Comparing methods with experiment: volume

C3H8ClNO2 (P21/c). Experiment gives 9.75 Å³/atom (173 K, diffraction) and 9.67 Å³/atom (150 K, diffraction). Calculations give 9.18 Å³/atom with r2SCAN+rVV10.

C3H4CuN3S (P21/c). In the lab it is 10.38 Å³/atom (296 K, diffraction). Calculations give 9.78 Å³/atom with r2SCAN+rVV10.

CsIn3 (I-4m2). In the lab it is 34.77 Å³/atom (diffraction). Calculations give 34.58 Å³/atom with PET-OMAD-S (machine-learned potential), 34.28 Å³/atom with PBEsol, 35.82 Å³/atom with r2SCAN, 35.29 Å³/atom with PET-MAD-S 1.6 (machine-learned potential) and 36.22 Å³/atom with HSE06.

SrGa4 (I4/mmm). Experiment gives 21.19 Å³/atom (diffraction) and 21.22 Å³/atom (120 K, diffraction). Calculations give 20.93 Å³/atom with r2SCAN, 20.53 Å³/atom with PBEsol, 22.03 Å³/atom with PBE, 19.67 Å³/atom with LDA and 21.41 Å³/atom with HSE06.

TlAsS2 (P21/c). Experiment gives 25.73 Å³/atom (diffraction) and 25.86 Å³/atom (diffraction). Calculations give 28.23 Å³/atom with HSE06, 28.26 Å³/atom with PBE0, 27.12 Å³/atom with r2SCAN, 28.96 Å³/atom with PBE and 26.7 Å³/atom with optB88-vdW.

LiFeMoO4Cl (P21/m). Experiment gives 15.05 Å³/atom (diffraction). Calculations give 15.44 Å³/atom with HSE06, 15.1 Å³/atom with r2SCAN and 15.43 Å³/atom with r2SCAN+U.

C4H4MnN8O2 (P21/c). Experiment gives 10.94 Å³/atom (293 K, diffraction). Calculations give 10.4 Å³/atom with r2SCAN+rVV10.

T′-La2PdO4 (I4/mmm). Measurements give 14.82 Å³/atom (diffraction). Calculations give 14.85 Å³/atom with r2SCAN, 15.09 Å³/atom with PBE, 14.73 Å³/atom with HSE06, 14.52 Å³/atom with PBEsol and 16.26 Å³/atom with vdW-DF2.

Nd2(HPO3)3·H2O (P21/c). Experiment gives 11.80 Å³/atom (diffraction). Calculations give 11.86 Å³/atom with r2SCAN.

C11H9NO2Se (P-1). Measurements give 10.81 Å³/atom (123 K, diffraction). Calculations give 10.3 Å³/atom with r2SCAN+rVV10.

Ba2Cd (I4/mmm). In the lab it is 46.23 Å³/atom (diffraction). Calculations give 44.7 Å³/atom with rev-vdW-DF2, 47.4 Å³/atom with r2SCAN, 43.65 Å³/atom with PBEsol, 43.62 Å³/atom with PBEsol+SOC and 47.22 Å³/atom with PBE.

cubic ZnS. Experiment gives 19.84 Å³/atom (diffraction). Calculations give 18.72 Å³/atom with PBEsol+D3(BJ), 19.75 Å³/atom with Stillinger-Weber (force field), 19.46 Å³/atom with PET-OMat-S+D3(BJ) (machine-learned potential), 19.38 Å³/atom with PBEsol and 18.66 Å³/atom with LDA.

vulcanite (CuTe). Measurements give 21.37 Å³/atom (diffraction) and 22.45 Å³/atom (diffraction). Calculations give 21.17 Å³/atom with LDA, 22.02 Å³/atom with PBEsol, 21.93 Å³/atom with vdW-DF-cx, 22.78 Å³/atom with PBE+D3 and 21.23 Å³/atom with PBE+D3(BJ).

LiLa4AuO8 (Cmmm). Measurements give 14.80 Å³/atom (diffraction). Calculations give 14.42 Å³/atom with PBEsol, 13.23 Å³/atom with LDA, 14.99 Å³/atom with PBE, 14.95 Å³/atom with PET-OMat-S (machine-learned potential) and 14.76 Å³/atom with r2SCAN.

Er2O2Se (P-3m1). Experiment gives 16.79 Å³/atom (diffraction). Calculations give 16.99 Å³/atom with PET-OMat-S (machine-learned potential), 16.61 Å³/atom with r2SCAN, 16.52 Å³/atom with PBEsol, 16.97 Å³/atom with PBE and 16.64 Å³/atom with HSE06.

BiOI (P4/nmm). Measurements give 24.34 Å³/atom (295 K, diffraction) and 24.16 Å³/atom (diffraction). Calculations give 26.59 Å³/atom with HSE06 and 28.11 Å³/atom with PBE.